Within r2SCAN+D4, Rb2SeCl4Br2 (space group I4/mmm) is found to have a mean electronic relative permittivity of 3.590, a long-wavelength refractive index (mean over directions) of 1.895 and a birefringence (extraordinary less ordinary index) of 0.128.

Ca1 Hg2 S5 Zn2 (space group R3m) was studied in GGA-PBEsol (remark: doubtful), where its mean electronic relative permittivity equals 7.072 and its long-wavelength refractive index (mean over directions) equals 2.659.

Within AK13, Al1 H1 Na1 P1 (space group P6₃mc) (at 5 GPa) is found to have a mean electronic relative permittivity of 4.520, a long-wavelength refractive index (mean over directions) of 2.126 and a birefringence (extraordinary less ordinary index) of -0.410.

Ca4TaNbN6 (space group C2) was studied in GGA-PBEsol (remark: doubtful), where its mean electronic relative permittivity equals 9.955 and its long-wavelength refractive index (mean over directions) equals 3.155.

Within r2SCAN+D3(BJ), C1 N4 Si3 (space group Pm) is found to have a mean electronic relative permittivity of 5.178 and a long-wavelength refractive index (mean over directions) of 2.275.

Al4 B1 Ga1 N6 (space group Cm) was studied in r2SCAN meta-GGA, where its mean electronic relative permittivity equals 4.602 and its long-wavelength refractive index (mean over directions) equals 2.145.

Within r2SCAN meta-GGA, CsBe4P3 (space group P4/mmm) (+2% uniaxial strain along [100]) (remark: doubtful) is found to have a mean electronic relative permittivity of 7.360 and a long-wavelength refractive index (mean over directions) of 2.713.

Br3 I1 In2 K1 Na1 (space group Pm) was studied in GGA-PBEsol, where its mean electronic relative permittivity equals 4.249 and its long-wavelength refractive index (mean over directions) equals 2.061.

Within r2SCAN+D4, Ca3 Li1 O4 Tl1 (space group Cm) is found to have a mean electronic relative permittivity of 4.161 and a long-wavelength refractive index (mean over directions) of 2.040.

Within GGA-PBEsol, Bi2 Ca2 Cs1 Rb1 (space group P4mm) (remark: doubtful) is found to have a mean electronic relative permittivity of 7.112, a mean lattice thermal conductivity at 300 K of 1.094 W/(m K), a lattice thermal conductivity across the c axis at 300 K of 1.363 W/(m K), a lattice thermal conductivity along the c axis at 300 K of 0.557 W/(m K), a mean lattice thermal conductivity at 300 K with a single isotope of each element of 1.118 W/(m K) and a long-wavelength refractive index (mean over directions) of 2.667.

Within GGA-PBEsol, Sc₂S₃ (scandium(III) sulfide) (space group C2/m) (-0.75% uniaxial strain along [010]) (remark: doubtful) is found to have a mean electronic relative permittivity of 8.527 and a long-wavelength refractive index (mean over directions) of 2.920.

Within GGA-PBEsol, CdZn4Se4Te (space group Cm) (on the lattice of MgZn4Se4Te) (remark: doubtful) is found to have a mean electronic relative permittivity of 7.946 and a long-wavelength refractive index (mean over directions) of 2.819.

Within GGA-PBEsol, Ca4SeSF4 (space group C2/m) is found to have a mean electronic relative permittivity of 3.588 and a long-wavelength refractive index (mean over directions) of 1.894.

Na2Hg2TeSe (space group C2/m) was studied in r2SCAN meta-GGA, where its mean electronic relative permittivity equals 6.426 and its long-wavelength refractive index (mean over directions) equals 2.535.

Within r2SCAN+D3(BJ), ScVO₄ (scandium vanadate) (space group P2/c) (at 6 GPa) is found to have a mean electronic relative permittivity of 6.120 and a long-wavelength refractive index (mean over directions) of 2.474.

RbSnInBr6 (space group P312) was studied in GGA-PBEsol, where its mean electronic relative permittivity equals 3.566 and its long-wavelength refractive index (mean over directions) equals 1.888.

Within GGA-PBEsol, Al1 As2 Ga3 P2 (space group P3m1) (+2.4% uniaxial strain along [1-100], other dimensions held) (remark: doubtful) is found to have a mean electronic relative permittivity of 11.22 and a long-wavelength refractive index (mean over directions) of 3.350.

Within AM05, ilmenite lithium niobate is found to have a mean electronic relative permittivity of 4.485, a long-wavelength refractive index (mean over directions) of 2.118 and a birefringence (extraordinary less ordinary index) of -0.442. Measurements on LiNbO3 (R3c) find an electronic permittivity of 4.5 (single crystal, at 1060 nm, square of refractive index at 1.06 um), a refractive index of 2.286 (single crystal, n0) and a size of the birefringence of 0.09 (single crystal, at 589 nm).

Within r2SCAN+D3(BJ), ordered Mg₀.₁₂₅Zn₀.₈₇₅O (space group P3m1) is found to have a mean electronic relative permittivity of 4.052 and a long-wavelength refractive index (mean over directions) of 2.013.

Ba2 Mg1 P2 (space group Cmc2₁) was studied in r2SCAN meta-GGA, where its mean electronic relative permittivity equals 7.508 and its long-wavelength refractive index (mean over directions) equals 2.740.

Within r2SCAN+D3(BJ), Cd2 In1 Li1 S2 Se2 (space group Fmm2) is found to have a mean electronic relative permittivity of 5.422 and a long-wavelength refractive index (mean over directions) of 2.329.

zinc-blende ZnSe (+1.5% uniaxial strain along [001]) was studied in DFT-LDA (remark: doubtful), where its mean electronic relative permittivity equals 7.508 and its long-wavelength refractive index (mean over directions) equals 2.740. In experiments on unstrained ZnSe (F-43m), the electronic permittivity is 5.9. In experiments on unstrained ZnSe (cubic, F-43m), the refractive index is 2.6 (single crystal, at 633 nm).

Within DFT-LDA, Bi1 Li1 O6 Sc2 (space group R3) is found to have a mean electronic relative permittivity of 5.064, a long-wavelength refractive index (mean over directions) of 2.250 and a birefringence (extraordinary less ordinary index) of -0.074.

H2HgF4 (space group C2/m) was studied in EV93, where its mean electronic relative permittivity equals 2.367 and its long-wavelength refractive index (mean over directions) equals 1.538.